Task: estimate the rVV10 result for δ-NbN.
Answer: C33 626 GPa, C44 64.6 GPa and C66 64.6 GPa
In experiments on NbN (Fm-3m), the C44 is 117 GPa (295 K, neutron scattering).

Q: What does BLYP give for NaCl-type YbP?
A: The C33 is 137 GPa, the C44 is 25.0 GPa and the C66 is 25.0 GPa.
Experiment gives it a C44 of 62 GPa (NaCl structure, single crystal, Brillouin scattering).

Q: What does HSE06 give for chalcopyrite CuGaTe2?
A: The C33 is 75.7 GPa, the C44 is 36.1 GPa and the C66 is 35.8 GPa.

Q: What does PBE give for matlockite-type SrClF (space group P4/nmm, tetragonal)?
A: The C33 is 64.1 GPa, the C44 is 23.8 GPa and the C66 is 25.6 GPa.
Experimentally, it has a C33 of 76.8 GPa (ultrasonic and Brillouin scattering), a C44 of 28.7 GPa (ultrasonic and Brillouin scattering) and a C66 of 31.5 GPa (ultrasonic and Brillouin scattering).

Task: estimate the vdW-DF2 result for α-Ti2O3.
Answer: C33 275 GPa, C44 88.9 GPa and C66 87.4 GPa

Task: estimate the BLYP result for Mo2BC (space group Cmcm, orthorhombic).
Answer: C33 507 GPa, C44 145 GPa and C66 150 GPa

Q: What does revTPSS give for alpha-Zr?
A: The C33 is 176 GPa, the C44 is 26.8 GPa and the C66 is 41.0 GPa.
In experiments on it, the C33 is 164.8 GPa (hcp, single crystal, 298 K), the C44 is 32 GPa (single crystal, ultrasonic) and the C66 is 43.2 GPa (α, single crystal, 73 K).

Q: What does AM05 give for sinoite (Si2ON2)?
A: The C33 is 309 GPa, the C44 is 132 GPa and the C66 is 73.7 GPa.

Q: What does rVV10 give for IrAs3 (space group Im-3, cubic)?
A: The C33 is 231 GPa, the C44 is 73.7 GPa and the C66 is 73.7 GPa.

Q: What does r2SCAN0 give for hexagonal ReB2 (space group P63/mmc)?
A: The C33 is 1158 GPa, the C44 is 301 GPa and the C66 is 266 GPa.
In the lab, it shows a C33 of 1023 GPa (hexagonal ReB2 type, 295 K, resonant ultrasound spectroscopy), a C44 of 269 GPa (hexagonal ReB2 type, 295 K, resonant ultrasound spectroscopy) and a C66 of 241 GPa (hexagonal ReB2 type, 295 K, resonant ultrasound spectroscopy).

Task: estimate the r2SCAN result for α-Mg3Bi2.
Answer: C33 77.6 GPa, C44 14.3 GPa and C66 17.8 GPa

Task: estimate the revPBE result for zincochromite (ZnCr2O4).
Answer: C33 238 GPa, C44 74.8 GPa and C66 74.8 GPa